crystal	symmetry	case	theory	remark	result	experimental value
Ta8Ag3Au	P1	-	rMS-RPBEl	-	electronic density of states near the Fermi level (within about 0.4 eV) 0.796 states/eV per atom	-
RuNiGaAl	Pmmm	neutral vacancy on the gallium sublattice (V_{Ga}), 32-atom cell	PBEsol+DMFT	-	largest persistent d-electron local moment in the paramagnet 0.045 μ_B; largest instantaneous d-electron local moment 1.396 μ_B	-
Ti5Te4	I4/m	(110) surface, 21.4 Å film	HSE06 hybrid DFT	-	vacuum work function 3.80 eV	-
Nb6SnS8	P-3	selenium incorporated on the sulfur sublattice (Se_{S}) (4-fold site), 1 in 24	GFN1-xTB (tight binding)	-	electronic density of states near the Fermi level (within about 0.4 eV) 0.835 states/eV per atom	-
NbPd9Ag2	P4/mmm	platinum incorporated on the palladium sublattice (Pt_{Pd}) (site 1 of 4), 1 in 18	DFT (PBEsol)	-	electronic density of states near the Fermi level (within about 0.4 eV) 0.844 states/eV per atom	-
beta-indium monoselenide	-	sheet, 2 layers	r2SCAN+rVV10	-	electron affinity 4.43 eV	InSe (layered, R3m): electron affinity = 4.45 eV (few layers)
Sr4GeSeI2	P2/m	neutral vacancy on the germanium sublattice (V_{Ge}), 32-atom cell, from the pure elements	r2SCAN+D3(BJ)-ATM	-	E_form 3.01 eV	-
ordered Si0.25Ge0.75S2	P1	-	rVV10	-	bulk modulus K 19 GPa	-
CoNi5	Cmmm	-	r2SCAN+rVV10	-	electronic density of states near the Fermi level (within about 0.2 eV) 1.025 states/eV per atom; spin polarization near the Fermi level -72.48 %; max. atomic spin moment ms 1.983 μ_B	-
Ti4PdS8	C2/m	bromine incorporated on the sulfur sublattice (Br_{S}) (site 1 of 3), 1 in 16	DFT (PBEsol)	-	electronic density of states near the Fermi level (within about 0.4 eV) 0.400 states/eV per atom	-
K2CdSnS4	C2	-	HSE06 hybrid DFT	-	mean atomic volume 29.3 Å³/atom	-
K2MoOF5	I4mm	-	HSE06 hybrid DFT	-	E_form -2.75 eV atom⁻¹	-
Fr2KYBr6	Fm-3m	-	DFT (PBEsol)	-	E_form -1.97 eV atom⁻¹	-
In5Ga3As3Sb5	Cm	S substituting for As (site 1 of 3), 1 in 6	r2SCAN meta-GGA	-	cell parameter a 28.77 Å; lattice constant b 4.451 Å; length of lattice vector c 7.605 Å; ⟨d⟩ from the doped site to its 4 NNs 2.595 Å; volume change per atom 0.034 %	-
Ca2Ga2O5	Ima2	-	HSE06 hybrid DFT	-	calculated widest band gap in the vicinity of the Fermi level 4.023 eV; calculated gap between the highest occupied and lowest unoccupied levels 4.023 eV	-
ordered Hf0.75Ti0.25Se2	P-3m1	-	r2SCAN+D3(BJ)	-	calculated widest band gap in the vicinity of the Fermi level 0.282 eV; calculated gap between the highest occupied and lowest unoccupied levels 0.282 eV	-
Mg3Cd2ZnSe6	P3m1	chlorine incorporated on the selenium sublattice (Cl_{Se}) (next to 1 Mg and 3 Zn), 1 in 24	r2SCAN+D3(BJ)	doubtful: the moment doesn't fit the electron count, so bands are partly filled on this k-mesh	total spin magnetic moment of the cell 0.556 μ_B; max. atomic spin moment ms 0.044 μ_B	-
K3CuC4N4	R3c	-	RS-DDH	-	calculated widest band gap in the vicinity of the Fermi level 7.711 eV; calculated gap between the highest occupied and lowest unoccupied levels 7.711 eV	-
Co3Pd	P63/mmc	-	MACE-MPA-0 (machine-learned potential)	-	softest optical mode frequency at q = 0 (negative if unstable) 90.88 cm⁻¹	-
Mg2La3Au3Sn	Amm2	-	r2SCAN meta-GGA	-	cell parameter a 4.360 Å; lattice constant b 13.25 Å; length of lattice vector c 7.891 Å; crystal density 8.556 g/cc; average nearest-neighbour interatomic distance 2.967 Å; minimum nearest-neighbour distance 2.787 Å	-
Sc8As3Se4	C2/m	Ga substituting for As (site 2 of 2), 1 in 6	r2SCAN meta-GGA	-	cell parameter a 10.83 Å; lattice constant b 10.84 Å; length of lattice vector c 7.654 Å; ⟨d⟩ from the doped site to its 6 NNs 2.692 Å; volume change per atom 0.307 %	-
La2FeAlO6	I4/m	neutral vacancy on the iron sublattice (V_{Fe}), 40-atom cell, from the pure elements	HSE06 hybrid DFT	not the ground state; doubtful: it includes the strain energy of another functional's geometry	E_form 9.48 eV	-
Ba2LaTaO6	C2/m	indium incorporated on the tantalum sublattice (In_{Ta}), 1 in 4	HSE06 hybrid DFT	doubtful: a hybrid seldom loses a moment, so this one has probably kept a false state from its start	calculated widest band gap in the vicinity of the Fermi level 4.637 eV; calculated gap between the highest occupied and lowest unoccupied levels 0.000 eV; total spin magnetic moment of the cell 0.001 μ_B; max. atomic spin moment ms 0.027 μ_B	-
SnBiSe	P3m1	-	rVV10	-	E_form -0.28 eV atom⁻¹	-